Simulation summary

HSE predicts that Cd3In3Bi3SeS2 [Cm] has an atomic volume of 32.5 Å³ per atom.

DFT-LDA gives In₂GaAl₂Sb₅ [R3m] (under 2 GPa) an atomic volume of 29.3 Å³ per atom.

rMS-RPBEl predicts that NaSr₂AsO [P4/mmm] has an atomic volume of 23.7 Å³ per atom.

ωB97X predicts that CuHg2ScSe4 [I-4] has an atomic volume of 27.2 Å³ per atom.

DFT-LDA gives Sc₂RuNi [Fm3̄m] an atomic volume of 15.0 Å³ per atom.

r²SCAN predicts that LaBiFe₂O₆ [R32] has an atomic volume of 12.1 Å³ per atom.

MS1 predicts that Y₂ZnGeO₆ [R3̄] has an atomic volume of 11.3 Å³ per atom.

GGA-PBEsol gives CsK₃BeBi₂ [R3m] an atomic volume of 43.5 Å³ per atom.

AM05 gives BaSrMgMoO₆ [F4̄3m] (under 20 GPa) an atomic volume of 11.3 Å³ per atom.

r2SCAN+rVV10 gives ZnWF₆ [P312] an atomic volume of 12.2 Å³ per atom.

rigid-ion Morse (force field) predicts that SnO2 [P1] has an atomic volume of 31.9 Å³ per atom. Measurements on SnO2 (P42/mnm) find a volume of 11.92 Å³/atom (diffraction).

GGA-PBEsol predicts that In₄N₂PSb [P3m1] has an atomic volume of 21.7 Å³ per atom.